Simulation summary

Sr4CaO5 (I4/m) | Boltzmann equation in r²SCAN | share of the lattice thermal conductivity that is tunnelling between modes at 300 K by the Boltzmann equation in r2SCAN: 5.57 % | ratio of the best direction's lattice thermal conductivity to the worst's at 300 K by the Boltzmann equation in r2SCAN: 1.06 | lattice thermal conductivity in its worst direction at 300 K by the Boltzmann equation in r2SCAN: 6.32 W/(m K) | mean width of the phonons, as a share of their frequency, at 300 K by the Boltzmann equation in r2SCAN: 3.88 % | mean lattice thermal conductivity in r2SCAN at 300 K: 6.44 W/(m K)
ZnSnAsP (I2_12_12_1, orthorhombic) | Boltzmann equation in r²SCAN | share of the lattice thermal conductivity that is tunnelling between modes at 300 K by the Boltzmann equation in r2SCAN: 0.39 % | ratio of the best direction's lattice thermal conductivity to the worst's at 300 K by the Boltzmann equation in r2SCAN: 1.10 | lattice thermal conductivity in its worst direction at 300 K by the Boltzmann equation in r2SCAN: 22.66 W/(m K) | mean width of the phonons, as a share of their frequency, at 300 K by the Boltzmann equation in r2SCAN: 0.86 % | mean lattice thermal conductivity in r2SCAN at 300 K: 23.9 W/(m K); vs lab value: ZnSnAsP (alloy, I-42d): thermal conductivity = 2.3 W/(m K) (300 K, flash thermal diffusivity)
Cd2PI (I-42d) | Boltzmann equation in r²SCAN | share of the lattice thermal conductivity that is tunnelling between modes at 300 K by the Boltzmann equation in r2SCAN: 16.86 % | ratio of the best direction's lattice thermal conductivity to the worst's at 300 K by the Boltzmann equation in r2SCAN: 1.13 | lattice thermal conductivity in its worst direction at 300 K by the Boltzmann equation in r2SCAN: 0.66 W/(m K) | mean width of the phonons, as a share of their frequency, at 300 K by the Boltzmann equation in r2SCAN: 5.28 % | mean lattice thermal conductivity at 300 K by the Boltzmann equation in r2SCAN: 0.69 W/(m K)
Ga8O5(BO4)(BO3)3 (Cm) | Boltzmann equation in r²SCAN | share of the lattice thermal conductivity that is tunnelling between modes at 300 K by the Boltzmann equation in r2SCAN: 7.95 % | ratio of the best direction's lattice thermal conductivity to the worst's at 300 K by the Boltzmann equation in r2SCAN: 1.82 | lattice thermal conductivity in its worst direction at 300 K by the Boltzmann equation in r2SCAN: 3.98 W/(m K) | mean width of the phonons, as a share of their frequency, at 300 K by the Boltzmann equation in r2SCAN: 1.55 % | mean lattice thermal conductivity at 300 K by the Boltzmann equation in r2SCAN: 5.33 W/(m K)
Cu3AlSe4 (I-42m, tetragonal) | Boltzmann equation in r²SCAN | share of the lattice thermal conductivity that is tunnelling between modes at 300 K by the Boltzmann equation in r2SCAN: 1.20 % | mean width of the phonons, as a share of their frequency, at 300 K by the Boltzmann equation in r2SCAN: 1.18 %
Lu6WO12 (R-3, rhombohedral) | Boltzmann equation in r²SCAN | share of the lattice thermal conductivity that is tunnelling between modes at 300 K by the Boltzmann equation in r2SCAN: 11.52 % | ratio of the best direction's lattice thermal conductivity to the worst's at 300 K by the Boltzmann equation in r2SCAN: 1.31 | lattice thermal conductivity in its worst direction at 300 K by the Boltzmann equation in r2SCAN: 3.71 W/(m K) | mean width of the phonons, as a share of their frequency, in r2SCAN at 300 K: 2.5 % | mean lattice thermal conductivity in r2SCAN at 300 K: 4.1 W/(m K)
CaF2-type PtGa2 | Boltzmann equation in r²SCAN | share of the lattice thermal conductivity that is tunnelling between modes at 300 K by the Boltzmann equation in r2SCAN: 2.79 % | mean width of the phonons, as a share of their frequency, at 300 K by the Boltzmann equation in r2SCAN: 2.46 %
AlN (Fm-3m) | Boltzmann equation in r²SCAN | share of the lattice thermal conductivity that is tunnelling between modes at 300 K by the Boltzmann equation in r2SCAN: 0.81 % | ratio of the best direction's lattice thermal conductivity to the worst's at 300 K by the Boltzmann equation in r2SCAN: 1.00 | lattice thermal conductivity in its worst direction at 300 K by the Boltzmann equation in r2SCAN: 75.33 W/(m K) | mean width of the phonons, as a share of their frequency, at 300 K by the Boltzmann equation in r2SCAN: 0.81 % | mean lattice thermal conductivity in r2SCAN at 300 K: 75.33 W/(m K); vs lab value: AlN (2H, P63mc): thermal conductivity = 2.85 W/(cm K)
GeSeS (P2_1/c, monoclinic) | Boltzmann equation in r²SCAN+rVV10 | share of the lattice thermal conductivity that is tunnelling between modes at 300 K by the Boltzmann equation in r2SCAN: 2.70 % | ratio of the best direction's lattice thermal conductivity to the worst's at 300 K by the Boltzmann equation in r2SCAN: 3.71 | lattice thermal conductivity in its worst direction at 300 K by the Boltzmann equation in r2SCAN: 1.11 W/(m K) | mean width of the phonons, as a share of their frequency, at 300 K by the Boltzmann equation in r2SCAN: 1.04 % | mean lattice thermal conductivity at 300 K by the Boltzmann equation in r2SCAN: 2.50 W/(m K)
MgGa2SnN4 (I-42m, tetragonal) | Boltzmann equation in r²SCAN | share of the lattice thermal conductivity that is tunnelling between modes at 300 K by the Boltzmann equation in r2SCAN: 0.00 % | ratio of the best direction's lattice thermal conductivity to the worst's at 300 K by the Boltzmann equation in r2SCAN: 1.03 | lattice thermal conductivity in r2SCAN at 300 K in the worst direction: 68.0 W/(m K) | mean width of the phonons, as a share of their frequency, at 300 K by the Boltzmann equation in r2SCAN: 0.40 % | mean lattice thermal conductivity at 300 K by the Boltzmann equation in r2SCAN: 68.24 W/(m K)
SnSe (Pnma, orthorhombic) | Boltzmann equation in r²SCAN+rVV10 | share of the lattice thermal conductivity that is tunnelling between modes at 300 K by the Boltzmann equation in r2SCAN: 4.11 % | lattice thermal conductivity in r2SCAN with dispersion forces at 300 K in the worst direction: 0.935 W/(m K) | mean width of the phonons, as a share of their frequency, in r2SCAN with dispersion forces at 300 K: 1.8 % | mean lattice thermal conductivity at 300 K by the Boltzmann equation in r2SCAN: 1.75 W/(m K); vs lab value: thermal conductivity = 0.65 W/(m K) (polycrystal, 300 K, total)
In2S3 (R-3c, rhombohedral) | Boltzmann equation in r²SCAN | share of the lattice thermal conductivity that is tunnelling between modes at 300 K by the Boltzmann equation in r2SCAN: 6.10 % | ratio of the lattice thermal conductivity in r2SCAN at 300 K in the best direction to that in the worst: 1.27 | lattice thermal conductivity in r2SCAN at 300 K in the worst direction: 3.49 W/(m K) | mean width of the phonons, as a share of their frequency, in r2SCAN at 300 K: 3.0 % | mean lattice thermal conductivity at 300 K by the Boltzmann equation in r2SCAN: 3.81 W/(m K)
dolomite-type SrMg(CO3)2 | Boltzmann equation in r²SCAN | share of the lattice thermal conductivity that is tunnelling between modes at 300 K by the Boltzmann equation in r2SCAN: 17.46 % | ratio of the best direction's lattice thermal conductivity to the worst's at 300 K by the Boltzmann equation in r2SCAN: 1.33 | lattice thermal conductivity in its worst direction at 300 K by the Boltzmann equation in r2SCAN: 1.94 W/(m K) | mean width of the phonons, as a share of their frequency, at 300 K by the Boltzmann equation in r2SCAN: 5.57 % | mean lattice thermal conductivity in r2SCAN at 300 K: 2.37 W/(m K)
Y4Ti3O12 (P1) | Boltzmann equation in r²SCAN | share of the lattice thermal conductivity that is tunnelling between modes at 300 K by the Boltzmann equation in r2SCAN: 15.59 % | ratio of the best direction's lattice thermal conductivity to the worst's at 300 K by the Boltzmann equation in r2SCAN: 1.42 | lattice thermal conductivity in its worst direction at 300 K by the Boltzmann equation in r2SCAN: 3.54 W/(m K) | mean width of the phonons, as a share of their frequency, at 300 K by the Boltzmann equation in r2SCAN: 2.74 % | mean lattice thermal conductivity at 300 K by the Boltzmann equation in r2SCAN: 4.36 W/(m K) | mean lattice thermal conductivity in r2SCAN at 300 K in grains of 20 nm: 2.16 W/(m K)
InSbSe3 (P2_1/m, monoclinic) | Boltzmann equation in r²SCAN+rVV10 | share of the lattice thermal conductivity that is tunnelling between modes at 300 K by the Boltzmann equation in r2SCAN: 26.99 % | ratio of the best direction's lattice thermal conductivity to the worst's at 300 K by the Boltzmann equation in r2SCAN: 2.12 | lattice thermal conductivity in its worst direction at 300 K by the Boltzmann equation in r2SCAN: 0.64 W/(m K) | mean width of the phonons, as a share of their frequency, at 300 K by the Boltzmann equation in r2SCAN: 6.58 % | mean lattice thermal conductivity at 300 K by the Boltzmann equation in r2SCAN: 1.03 W/(m K)
NdBi3O4Cl4 (Pmm2, orthorhombic) | Boltzmann equation in r²SCAN+rVV10 (remark: relaxed again to a c axis 6% shorter than its try's) | share of the lattice thermal conductivity that is tunnelling between modes at 300 K by the Boltzmann equation in r2SCAN: 8.06 % | mean width of the phonons, as a share of their frequency, in r2SCAN at 300 K: 2.3 %
chalcopyrite AgInTe2 | Boltzmann equation in r²SCAN | share of the lattice thermal conductivity that is tunnelling between modes at 300 K by the Boltzmann equation in r2SCAN: 4.57 % | ratio of the best direction's lattice thermal conductivity to the worst's at 300 K by the Boltzmann equation in r2SCAN: 1.11 | lattice thermal conductivity in its worst direction at 300 K by the Boltzmann equation in r2SCAN: 1.80 W/(m K) | mean width of the phonons, as a share of their frequency, at 300 K by the Boltzmann equation in r2SCAN: 5.25 % | mean lattice thermal conductivity in r2SCAN at 300 K: 1.87 W/(m K); vs lab value: thermal conductivity = 1.57 W/(m K) (polycrystal, 295 K, less the electrons' part, laser flash)
GaAl2N3 (Cmc2_1, orthorhombic) | Boltzmann equation in r²SCAN | share of the lattice thermal conductivity that is tunnelling between modes at 300 K by the Boltzmann equation in r2SCAN: 0.18 % | ratio of the best direction's lattice thermal conductivity to the worst's at 300 K by the Boltzmann equation in r2SCAN: 1.16 | lattice thermal conductivity in its worst direction at 300 K by the Boltzmann equation in r2SCAN: 101.74 W/(m K) | mean width of the phonons, as a share of their frequency, at 300 K by the Boltzmann equation in r2SCAN: 0.28 % | mean lattice thermal conductivity in r2SCAN at 300 K: 108.87 W/(m K)
alpha-Ga2O3 (R-3c) | Boltzmann equation in r²SCAN | share of the lattice thermal conductivity that is tunnelling between modes at 300 K by the Boltzmann equation in r2SCAN: 4.00 % | ratio of the best direction's lattice thermal conductivity to the worst's at 300 K by the Boltzmann equation in r2SCAN: 1.19 | lattice thermal conductivity in r2SCAN at 300 K in the worst direction: 14.1 W/(m K) | mean width of the phonons, as a share of their frequency, at 300 K by the Boltzmann equation in r2SCAN: 2.00 % | mean lattice thermal conductivity at 300 K by the Boltzmann equation in r2SCAN: 15.04 W/(m K); vs lab value: Ga2O3 (β, C2/m): thermal conductivity = 21 W/(m K)
Mn5PdS8 (F-43m, cubic) | Boltzmann equation in r²SCAN | share of the lattice thermal conductivity that is tunnelling between modes at 300 K by the Boltzmann equation in r2SCAN: 7.30 % | mean width of the phonons, as a share of their frequency, at 300 K by the Boltzmann equation in r2SCAN: 2.20 %
MgGa2SiN4 (I-42m, tetragonal) | Boltzmann equation in r²SCAN | share of the lattice thermal conductivity that is tunnelling between modes at 300 K by the Boltzmann equation in r2SCAN: 0.16 % | ratio of the best direction's lattice thermal conductivity to the worst's at 300 K by the Boltzmann equation in r2SCAN: 1.10 | lattice thermal conductivity in its worst direction at 300 K by the Boltzmann equation in r2SCAN: 80.96 W/(m K) | mean width of the phonons, as a share of their frequency, in r2SCAN at 300 K: 0.4 % | mean lattice thermal conductivity at 300 K by the Boltzmann equation in r2SCAN: 86.31 W/(m K)
zincblende MgS | Boltzmann equation in r²SCAN | share of the lattice thermal conductivity that is tunnelling between modes at 300 K by the Boltzmann equation in r2SCAN: 0.45 % | ratio of the best direction's lattice thermal conductivity to the worst's at 300 K by the Boltzmann equation in r2SCAN: 1.00 | lattice thermal conductivity in its worst direction at 300 K by the Boltzmann equation in r2SCAN: 43.36 W/(m K) | mean width of the phonons, as a share of their frequency, at 300 K by the Boltzmann equation in r2SCAN: 0.63 % | mean lattice thermal conductivity in r2SCAN at 300 K: 43.4 W/(m K)
Ca3WO6 (P21/c) | Boltzmann equation in r²SCAN | share of the lattice thermal conductivity that is tunnelling between modes at 300 K by the Boltzmann equation in r2SCAN: 22.97 % | ratio of the best direction's lattice thermal conductivity to the worst's at 300 K by the Boltzmann equation in r2SCAN: 1.10 | lattice thermal conductivity in its worst direction at 300 K by the Boltzmann equation in r2SCAN: 2.62 W/(m K) | mean width of the phonons, as a share of their frequency, in r2SCAN at 300 K: 3.9 % | mean lattice thermal conductivity in r2SCAN at 300 K: 2.75 W/(m K)
BaZnO2 (P3_121, trigonal) | Boltzmann equation in r²SCAN | share of the lattice thermal conductivity that is tunnelling between modes at 300 K by the Boltzmann equation in r2SCAN: 9.00 % | ratio of the best direction's lattice thermal conductivity to the worst's at 300 K by the Boltzmann equation in r2SCAN: 1.15 | lattice thermal conductivity in its worst direction at 300 K by the Boltzmann equation in r2SCAN: 2.74 W/(m K) | mean width of the phonons, as a share of their frequency, at 300 K by the Boltzmann equation in r2SCAN: 3.20 % | mean lattice thermal conductivity in r2SCAN at 300 K: 2.9 W/(m K)